ordered Mg0.5Zn0.5GeO3 in R3, #146, neutral Zn on the Ge site (Zn_Ge) (site 1 of 2), 40-atom host supercell by PBEsol → mean radial displacement of the defect's first coordination shell (positive outward) 0.090 Å, max. displacement of host atoms 0.138 Å
MoCr2Ge6 in C222, (001) surface, 13.4 Å film by PBE (remark: doubtful) → workfunction 4.44 eV
MgAu2TiGe2 in R3m, #160, substitutional Sb impurity at the Ge site (Sb_Ge) (10-fold site), 1 in every 8 substituted by mBJ (remark: doubtful) → net spin magnetic moment per cell 0.134 μB, maximum atom-resolved spin moment 0.046 μB
ordered Mg0.5Zn0.5ScAlO4 in Imm2, #44 by SevenNet-l3i5 (machine-learned potential) → enthalpy of formation -2.90 eV per atom
ordered InBr0.5I0.5 in Amm2, #38 by HSE06 → calculated VBM–CBM gap 1.10 eV
AlSb, (110) film, thickness ≈ 8 Å by HSE06 → calculated VBM–CBM gap 0.00 eV
InGaZnO4 in R3m, #160, substitutional N impurity at the O site (N_O) (next to 3 In and 1 Zn), 25% N-doped by PBE+U → calculated largest E_g near the Fermi energy 0.502 eV, calculated highest occupied to lowest unoccupied eigenvalue gap 0.000 eV; vs experiment: undoped InGaZnO4 (R-3m): band gap 3.5 eV (single crystal)
TaNb2P3 in C2, #5 by r2SCAN → a 4.711 Å, b-axis length 11.44 Å, c-axis lattice parameter 7.445 Å, β angle of the conventional unit cell 108.3 °
ordered In0.75Ga0.25P0.125As0.875 in Pm, #6 by PBE0 → calculated largest E_g near the Fermi energy 1.148 eV, calculated highest occupied to lowest unoccupied eigenvalue gap 1.148 eV
KCaCO3F in P-6m2, (11-20) surface, 5.2 Å film by WC → conduction band minimum below the vacuum level 0.94 eV
rock-salt MgO by LDA → calculated VBM–CBM gap 4.53 eV; vs experiment: band gap 7.8 eV
AlIn3N4 in P-43m, neutral O interstitial, 32-atom cell, from the pure elements by SevenNet-0+D3(BJ) (machine-learned potential) → energy of formation 0.39 eV